crystal & symmetry & case & functional & remark & result & measured \\
\hline
NbMoSe4 & P-6m2 & -1.2% biaxial strain in the (0001) plane & WC & doubtful: the differences between the cells may be largely numerical noise or rounding & density of states within about 0.2 eV of the Fermi level 0.472 states/eV per atom & - \\
cubic PtGe (platinum monogermanide) & F-43m & - & RPBE & - & density of states within about 0.2 eV of the Fermi level 0.455 states/eV per atom; mean Fermi velocity 8.865 10⁵ m/s; elastic constant C44 1.65 GPa & - \\
rhombohedral LuFe2O4 & R-3m & FM ordering & GGA-PBE & - & density of states within about 0.2 eV of the Fermi level 0.465 states/eV per atom; spin polarisation near the Fermi level -99.61 %; largest spin moment on one atom 3.877 μB & - \\
TaSiC2 & P3m1 & - & GGA-PBEsol & - & density of states within about 0.2 eV of the Fermi level 0.209 states/eV per atom & - \\
monoclinic Ni3Al4 & Cm & - & r²SCAN & - & density of states within about 0.2 eV of the Fermi level 0.303 states/eV per atom & - \\
Ni (nickel) & - & - & GGA-PBEsol & - & density of states within about 0.2 eV of the Fermi level 1.627 states/eV per atom; mean Fermi velocity 2.910 10⁵ m/s; spin polarisation near the Fermi level -78.96 %; largest spin moment on one atom 0.677 μB & ordered moment = 0.6 μB (for Ni, reduced to saturation at 0 K) \\
tetragonal NbNiAl2 & I-4m2 & uniaxial [100] strain of +1% & GGA-PBEsol & - & density of states within about 0.2 eV of the Fermi level 0.863 states/eV per atom; mean Fermi velocity 2.878 10⁵ m/s & - \\
SrHf7 & Pmm2 & - & WC & - & density of states within about 0.2 eV of the Fermi level 0.857 states/eV per atom & - \\